Computed values

When LiKTe (space group P4/nmm) (under biaxial strain of -1% in the (001) plane) is calculated with SevenNet-l3i5 (machine-learned potential), the volume is 30.1 A^3/atom. In experiments on unstrained LiKTe (P4/nmm), the volume is 30.12 Å³/atom (diffraction).

When Nb2TiN3 (space group P-3m1) is calculated with SevenNet-l3i5 (machine-learned potential), the volume is 10.6 A^3/atom.

We ran AM05 on MgCdSSe (space group Pmm2) and found that its theoretical minimum direct band gap is 1.641 eV.

When pyrite iridium disulfide is calculated with PBE+D3(BJ), the bulk modulus B0 is 180 GPa.

We ran rev-vdW-DF2 on ZnSnO2 (space group Aem2) and found that its formation energy per atom is -1.37 eV/atom.

We ran PET-MAD-S 1.6+D3(BJ) (machine-learned potential) on BaSnO3 (space group Imma) (+0.8% uniaxial strain along [001]) (remark: doubtful) and found that its volume is 14.0 A^3/atom. In experiments on unstrained BaSnO3 (Pm-3m), the volume is 13.87 Å³/atom (diffraction).

We ran r2SCAN on ZnLiCsF4 (space group P4/mmm) and found that its reciprocal of the direction-averaged inverse hole effective mass is 1.720 m_e.

We ran PET-OMAD-S (machine-learned potential) on InSr3 (space group Fm-3m) and found that its softest optical mode frequency at q = 0 (negative if unstable) is 53.73 1/cm.

When ZnEuSiSe4 (space group Ama2) (+1% biaxial strain in (010), no Poisson relaxation) is calculated with PET-OMat-S (machine-learned potential), the strain energy is 1.100 meV atom⁻¹ and the mean biaxial stress (tension positive) is 0.628 GPa.

When CdTi2P2 (space group P4mm) (under 10 GPa pressure) is calculated with revPBE, the average DOS within approximately ±0.2 eV of the Fermi level is 0.865 states/eV per atom.

When MnGeS2 (space group Pmmm) is calculated with PET-OMat-S (machine-learned potential), the G_Hill is 40.00 GPa, the E_Hill is 99.33 GPa, the ω_max(Γ) of the simulation cell is 244.4 1/cm, the isotropic Poisson ratio (VRH) is 0.241, the speed of sound (longitudinal, polycrystalline) is 5.232 km/s and the shear sound speed (polycrystalline) is 3.054 km/s.

We ran rVV10 on Al4TeSeS2 (space group P3m1) (on the lattice of Ga4TeSeS2) and found that its bulk modulus B0 is 34 GPa.

When Sb3AsSe3 (space group R3m) is calculated with PET-MAD-S 1.6 (machine-learned potential), the formation energy per atom is -0.09 eV/atom.

We ran PBE on lanthanum lutetium oxide (space group C2/m) (uniaxial [010] strain of +0.75%) and found that its strain energy is 0.196 meV atom⁻¹ and its uniaxial stress (+ tensile, − compressive) is 0.675 GPa.

When ScIn2N3 (space group Cmc21) is calculated with PBEsol, the ρ_calc is 5.827 g/cm^3, the average nearest-neighbor distance is 2.112 angstrom, the a-axis length is 10.58 angstrom, the unit-cell edge length b is 6.102 angstrom, the cell length c is 5.589 angstrom and the avg. NN distance at the Sc site (4 neighbors) is 2.092 angstrom.

When a 2D slab of germanium is calculated with PBEsol, the average DOS within approximately ±0.2 eV of the Fermi level is 0.114 states/eV per atom and the mean in-plane stiffness (2D Young's modulus) is 54.25 N/m.

We ran PBE on PbHfO4 (space group P-4m2) (lattice fixed to that of HfZrO4) and found that its theoretical minimum direct band gap is 0.992 eV.

We ran r2SCAN on TaBiSe4 (space group Cmmm) and found that its average DOS within approximately ±0.2 eV of the Fermi level is 0.160 states/eV per atom.

When Cd3ZnTe4 (space group P-43m) is calculated with PBEsol, the bulk modulus B0 is 44 GPa.

We ran GFN1-xTB (tight binding) on WMoSSe3 (space group Cm) and found that its reciprocal of the direction-averaged inverse hole effective mass is 0.936 m_e, its G_Hill is 34.42 GPa, its E_Hill is 84.66 GPa and its isotropic Poisson ratio (VRH) is 0.230.

We ran vdW-DF2 on Co6MoW (space group P-6m2) (uniaxial [11-20] strain of +2%) and found that its total magnetic moment per atom is 0.23 μB per atom.

We ran PBE on Co2FeSi (space group Fm-3m) (remark: without LO-TO splitting) and found that its highest Γ-point phonon frequency is 320 1/cm.

When 2H-silver gallium oxide (space group P63/mmc) (-3.6% biaxial strain in (0001), no Poisson relaxation) is calculated with PBE+D3, the me* is 0.32 m_e.

When SiGe9 (space group Cm) is calculated with PET-OMAD-S (machine-learned potential), the bulk modulus B0 is 67 GPa.

When ZnHg3Cd2Te6 (space group P3m1) (P3m1-type order, 40% pairs of dissimilar atoms) is calculated with LDA, the theoretical band gap Eg is 0.00 eV.

We ran r2SCAN on SnCr3O8 (space group C2/m) and found that its theoretical band gap Eg is 0.00 eV.

When wurtzite gallium nitride (space group P63mc) is calculated with GFN1-xTB (tight binding), the bulk modulus B0 is 98 GPa. In the lab, it shows a bulk modulus of 188 GPa (hexagonal).

We ran PBE on Mo2W2S3Se5 (space group Pm) (remark: doubtful: it includes the strain energy of another functional's geometry) and found that its formation energy per atom is -0.71 eV/atom.

We ran PBE on CoW4Sc9 (space group P63/mmc) and found that its highest spin magnetic moment among all atomic sites is 0.000 Bohr magnetons.

When BiTlRb2Cl6 (space group Fm-3m) (lattice fixed to that of Cs2TlBiCl6) is calculated with HSE06@PBE, the theoretical minimum direct band gap is 2.434 eV.

We ran PET-OMat-S (machine-learned potential) on MgPbSe2 (space group P3m1) and found that its volume is 33.1 A^3/atom.

We ran PBEsol on NiCo3Si8 (space group Pmmm) (under biaxial strain of +2% in the (001) plane) (remark: doubtful: the average over energy may be far from the value at the Fermi level itself, and can even change the other way) and found that its average DOS within approximately ±0.4 eV of the Fermi level is 0.276 states/eV per atom.